According to r2SCAN+D3(BJ), HfZr2S2Se2Te2 in #8 (under biaxial strain of +2.4% in the (001) plane, other dimensions fixed) has a density of states within about 0.2 eV of the Fermi level of 0.052 states/eV per atom, an energy relative to the unstrained cell of 6.707 meV/atom and a mean in-plane stress, positive in tension of 1.597 GPa.
At the PBEsol level, RbIO3 in #31 shows a volume of 18 Å³ per atom. In experiments on RbIO3 (Pm-3m), the volume is 18.47 Å³/atom (diffraction).
At the PET-OMat-S (machine-learned potential) level, MgZr2Rh3 intermetallic in #123 shows a volume of 17 Å³ per atom.
According to HSE06, Ru3Cu2Al5 intermetallic in #123 has a density of states within about 0.2 eV of the Fermi level of 0.268 states/eV per atom.
According to PBEsol, monoclinic AgCNS has a static permittivity of 13.
At the HISS level, ZnSm2Y intermetallic in #99 shows a net moment of 3.5 μB per atom.
At the r2SCAN+D3(BJ) level, BaPtZn intermetallic in #194 (+2% [11-20] uniaxial strain) shows a volume of 26 Å³ per atom.
According to mBEEF, MgTiF6 (magnesium titanium fluoride) in #225 has a volume of 14 Å³ per atom.
At the PBEsol+SOC level, HfRhAu2 intermetallic in #123 shows a calculated band gap of 0.0 eV.
At the HSE06 level, ZnAlAsS in #160 shows a calculated smallest direct gap of 2.282 eV.
At the LDA level, SrHOI in #186 (-3% biaxial strain parallel to (0001)) shows a volume of 20 Å³ per atom.
According to PBEsol, GaAl2BP4 in #6 (remark: doubtful) has a mean electronic relative permittivity of 9.825 and a long-wavelength refractive index (mean over directions) of 3.134.
At the PBEsol level, Ta2SiC in R-3m shows a volume of 14 Å³ per atom.
At the LDA level, KMg2Cd2P3 in R-3m shows an energy of formation of -0.4 eV per atom.
According to PBEsol, Hg3ZnTe4 (mercury zinc telluride) in #160 (remark: without LO-TO splitting) has a top optical phonon of 177 cm⁻¹.
According to r2SCAN, Sr3S2Se in #164 has a volume of 29 Å³ per atom.